- HgZnTe2 [P-4m2, No. 115], +1% biaxial strain in the (001) plane: WC volume 31 Å³ per atom
- HfTaNb2N4 [P2/m]: PET-OMat-S (machine-learned potential) volume 11 Å³ per atom
- SnSi3 [P3m1, No. 156]: PET-OMAD-S (machine-learned potential) volume 23 Å³ per atom
- AlGaIn2O6 [Cm, No. 8], +4.5% biaxial strain in the (001) plane: MACE-MPA-0 (machine-learned potential) volume 13 Å³ per atom
- In4PSb3 [Pmm2, No. 25]: PET-OMAD-S (machine-learned potential) volume 32 Å³ per atom
- Al8Ni7Co [Pmmm, No. 47], +0.5% biaxial strain in the (001) plane: MACE-MPA-0 (machine-learned potential) volume 12 Å³ per atom
- Hf2ZrAl [Pmm2], -1.6% biaxial strain in the (010) plane: PET-MAD-S 1.6 (machine-learned potential) volume 21 Å³ per atom
- SnZnN2 [P3m1, No. 156]: DFT-PBEsol volume 13 Å³ per atom
- modderite (CoAs), -3% biaxial strain in the (001) plane: SevenNet-l3i5 (machine-learned potential) volume 13 Å³ per atom [experiment: unstrained CoAs (Pnma): volume = 13.52 Å³/atom (diffraction)]
- ZnMg2O3 [P-3m1, No. 164], +3% biaxial strain in the (0001) plane: PBE+D3(BJ) volume 10 Å³ per atom
- Cu2CoTi [P4mm, No. 99]: DFT-PBEsol volume 12 Å³ per atom
- IrTiSr2O6 [P4/mmm, No. 123]: DFT-PBEsol volume 12 Å³ per atom
- Cd3STe2 [Cm, No. 8], -1.2% biaxial strain in the (001) plane: DFT-r2SCAN volume 31 Å³ per atom
- SnSi3C4 [Amm2, No. 38], -0.8% uniaxial strain along [100]: GFN1-xTB (tight binding) volume 12 Å³ per atom
- NaLiO [P4/nmm, No. 129], -0.8% biaxial strain in the (001) plane: DFT-PBEsol volume 10 Å³ per atom
- Pb2ZrGeO6 [Amm2], -2.4% biaxial strain in the (100) plane: DFT-PBEsol volume 13 Å³ per atom
- TaPb2RuO6 [Fm-3m, No. 225]: PET-OMat-S (machine-learned potential) volume 13 Å³ per atom
- RhMnTi2 [P4/mmm, No. 123]: RPBE volume 14 Å³ per atom
- CdBe3O4 [Pm, No. 6]: DFT-PBEsol volume 9 Å³ per atom
- AlGa2BAs4 [R3m, No. 160]: DFT-PBEsol volume 20 Å³ per atom
- Nb4TaC5 [P-6m2, No. 187]: PET-OMat-S (machine-learned potential) volume 12 Å³ per atom
- scheelite-type VYO4 [I4_1/a, No. 88]: MACE-MPA-0 (machine-learned potential) volume 12 Å³ per atom [experiment: VYO4 (I41/amd): volume = 13.28 Å³/atom (diffraction)]
- simple cubic Bi [Pm-3m, No. 221]: DFT (LDA) volume 33 Å³ per atom [experiment: Bi (R-3m): volume = 35.38 Å³/atom (diffraction)]
- Al4AsP3 [P-43m]: PET-OMat-S (machine-learned potential) volume 22 Å³ per atom
- GeSi2O6 [C222], at 9 GPa: DFT-r2SCAN volume 14 Å³ per atom
- AlYSi2O7 [C2/m, No. 12]: DFT-PBE volume 11 Å³ per atom
- ZnCdO2 [P3m1, No. 156]: DFT-PBEsol volume 14 Å³ per atom
- cubic TiSrO3 [Pm-3m, No. 221]: DFT (LDA) volume 12 Å³ per atom [experiment: volume = 11.85 Å³/atom (diffraction)]
- Cu4Ag2GaSn [Amm2], +2% biaxial strain in the (010) plane: DFT-r2SCAN volume 15 Å³ per atom
- Hf2MnTlF11 [C2/m, No. 12]: PBE+U volume 17 Å³ per atom
- Cu2NiCo2 [R3m, No. 160]: MACE-MPA-0 (machine-learned potential) volume 11 Å³ per atom
- L12 PtPd3 [Pm-3m]: DFT-PBE volume 15 Å³ per atom